We ran PBE+U on CaCdCr4O8 (calcium cadmium chromium oxide) (Pmmn) and found that its magnetic moment per atom is 0.00 μB per atom.
When MnPbO3 (manganese lead oxide) (R3m) (cell parameters taken from MnSnO3) is calculated with DFT (r2SCAN), the magnetic moment per atom is 0.60 μB per atom.
When Ni3Pt (Pm-3m) is measured, the saturation moment per atom is 0.38 μB (Cu3Au type (L1_2), ordered, annealed, ordered; extrapolated to 0 K). When L12 Ni3Pt (Pm-3m) is calculated with DFT-PBE, the magnetic moment per atom is 0.57 μB per atom.
As measured, FeCo2Ge (Heusler, Fm-3m) at ambient pressure has a saturation moment per atom of 1.48 μB. We ran DFT-PBE on Heusler FeCo2Ge (Fm-3m) (at 5 GPa) and found that its magnetic moment per atom is 1.37 μB per atom.
We ran AM05 on Cu2Zn3O5 (copper zinc oxide) (Imm2) and found that its magnetic moment per atom is 0.00 μB per atom.
When Sr2RuNbO6 (strontium ruthenium niobium oxide) (C2/m) ((001) biaxial strain, ε = -0.8%) is calculated with RPBE, the magnetic moment per atom is 0.10 μB per atom.
Experiment gives unstrained Ni1.5Mn1.5Sn (alloy, Fm-3m) a saturation moment per atom of 1 μB (3 K, SQUID M(H) extrapolated from 7 T to zero field). We ran DFT (r2SCAN) on Mn3Ni3Sn2 intermetallic (Pm) (uniaxially strained by +2.4% along [100]) and found that its magnetic moment per atom is 0.61 μB per atom.
We ran DFT-PBEsol on MnFePtNi intermetallic (Pmmm) and found that its magnetic moment per atom is 1.80 μB per atom.
We ran DFT (LDA) on CoZnCr4O8 (cobalt zinc chromium oxide) (F-43m) and found that its magnetic moment per atom is 1.05 μB per atom.
When MnS (manganese sulfide) (P4/nmm) (at 2 GPa) is calculated with DFT (LDA), the magnetic moment per atom is 0.50 μB per atom.
We ran SCAN on MnFePtCo5 intermetallic (Pmmm) and found that its magnetic moment per atom is 2.01 μB per atom.
We ran PBE+U on Ca3InMnO6 (C2/c) and found that its magnetic moment per atom is 0.36 μB per atom.